DFT results

GGA-PBEsol run on Ti2OF5 (Imm2) (remark: doubtful: two programs disagree under PBEsol) finished: k at 193 nm = 0.598
HSE06+D3 run on C12H4F4Cl2Se2 (P-1), -0.5% uniaxial strain along [010] finished: calculated smallest direct gap = 2.651 eV, energy difference ΔE with respect to the unstrained lattice = 0.075 meV per atom, stress along the uniaxial loading direction (positive for tension) = -0.270 GPa
revTPSS run on MnNb2Zr (P4/mmm) finished: electronic density of states near the Fermi level (within about 0.2 eV) = 0.962 states/eV per atom, mean Fermi speed = 3.500 10⁵ m/s
PET-MAD-S 1.6 (machine-learned potential) run on Al3Cu3Pt (R3m) finished: c44 = 61.00 GPa, VRH Poisson's ratio = 0.308, polycrystalline longitudinal sound velocity = 4.909 km/s, transverse sound velocity vt of the polycrystalline aggregate = 2.584 km/s, Debye temperature derived from elastic moduli = 358.2 K
r2SCAN0 run on GaVF3 (Pm-3m) finished: volume per atom = 14.0 Å³ per atom
HSE run on Au8Fe3 (C2/m), AFM, alternating (010) planes finished: electronic density of states near the Fermi level (within about 0.4 eV) = 0.282 states/eV per atom, largest local magnetic moment (spin contribution) = 3.668 μB
GGA-PBEsol run on ZnCoHfSc (P4mm), AFM, alternating (110) planes finished: volume per atom = 16.3 Å³ per atom
mBEEF run on AlCd7 (Fm-3m) (remark: doubtful) finished: electronic density of states near the Fermi level (within about 0.2 eV) = 0.325 states/eV per atom
HSE run on Ag3PO4 (P-43m) finished: calculated energy band gap = 1.42 eV
GGA-PBEsol run on AlIn7N8 (Amm2) finished: incompressibility = 142 GPa
HSE run on W18O49 (P2/m), (001) plane strained biaxially by +0.75% (remark: doubtful: the cell isn't fully relaxed) finished: volume per atom = 13.2 Å³ per atom; vs lab value: unstrained W18O49 (P2/m): volume 13.16 Å³/atom (diffraction)
r²SCAN run on SnCoFe2 (F-43m) finished: magnetic moment = 1.60 μ_B/atom
HSE run on Ag2MgSiS2Se2 (C2) finished: volume per atom = 23.4 Å³ per atom
HSE run on Ta4SrO11 (P6_322), at 4 gigapascals finished: volume per atom = 12.8 Å³ per atom; vs lab value: Ta4SrO11 (P6322) at ambient pressure: volume 13.05 Å³/atom (295 K, diffraction)
PET-MAD-S 1.6 (machine-learned potential) run on Ga2In2SeTe3 (Fmm2) finished: lowest Γ-point phonon frequency excluding acoustic modes (imaginary reported as negative) = -33.51 cm-1
HSE run on PbCu2GeS2Se2 (C2) finished: mass density = 5.703 g/cm³, ⟨dNN⟩ = 2.367 angstrom, lattice constant a = 11.18 angstrom, unit-cell edge length b = 6.220 angstrom, unit-cell parameter c = 6.227 angstrom, β angle of the conventional unit cell = 122.2 °
r²SCAN run on CaMg5Se6 (C2/m), +1.6% biaxial strain in the (100) plane, other dimensions held finished: average electron effective mass = 0.36 m0
rSCAN run on AuLa3N3 (P4/mmm) (remark: doubtful: it includes the strain energy of another functional's geometry) finished: formation energy per atom = -1.38 eV/atom
r²SCAN run on Al4CuNiRh2 (Amm2) finished: formation energy per atom = -0.79 eV/atom
r²SCAN run on LiNbO3-type TiMgO3 (R3c), (0001) plane strained biaxially by +1% (remark: doubtful) finished: average electron effective mass = 1.96 m0
GGA-PBEsol run on HgMo3 (Pm-3n) finished: lowest Γ-point phonon frequency excluding acoustic modes (imaginary reported as negative) = 78.96 cm-1
GGA-PBEsol run on TmMn2Ge2 (I4/mmm), -1.5% biaxial strain in the (110) plane finished: magnetic moment = 1.05 μ_B/atom
evGW0@r2SCAN run on C8H2Cl4O4 (C2/m), at 4.5 gigapascals finished: calculated energy band gap = 5.60 eV
r²SCAN run on Sr2NaKCl6 (R3), +2.25% uniaxial deformation along [11-20], cell otherwise fixed finished: average electron effective mass = 0.45 m0
PET-OMAD-S (machine-learned potential) run on Al5P2As2Sb (R3m) (remark: without LO-TO splitting) finished: highest-frequency Γ mode without LO–TO splitting = 423 cm-1
r2SCAN+SOC run on CdCu2Sc3 (P4/mmm) finished: electronic density of states near the Fermi level (within about 0.2 eV) = 0.636 states/eV per atom
HSE run on AlScMgTe4 (I-4), -1% strain applied along the [110] axis finished: calculated smallest direct gap = 2.449 eV, directional harmonic mean hole mass ⟨1/mh*⟩⁻¹ = 0.907 m0, energy difference ΔE with respect to the unstrained lattice = 0.402 meV per atom, stress along the uniaxial loading direction (positive for tension) = -0.367 GPa
GGA-PBEsol run on ZnIn2GeO6 (P4/mmm) finished: formation energy per atom = -1.07 eV/atom
r²SCAN run on thiourea (CH4N2S) (Pnma), +2.4% uniaxial strain along [001] finished: average electron effective mass = 1.37 m0
GGA-PBEsol run on BaGe4O9 (P321), (11-20) plane strained biaxially by -0.8% finished: energy difference ΔE with respect to the unstrained lattice = 0.846 meV per atom, average in-plane stress (σxx + σyy)/2 (tensile > 0) = -1.271 GPa
DFT-LDA run on ScRb2SbSe4 (P2/m) finished: volume per atom = 27.3 Å³ per atom
GGA-PBEsol run on AuFe (R-3m), spin-polarized, FM finished: lattice constant a = 2.760 angstrom, unit-cell parameter c = 13.23 angstrom, mass density = 14.44 g/cm³, ⟨dNN⟩ = 2.720 angstrom